Benchmark for C10H16CdN2O4S4 (P-1)

Volume. Measurements give 11.50 Å³/atom (294 K, diffraction). Calculations give 10.6 Å³/atom with r²SCAN+rVV10.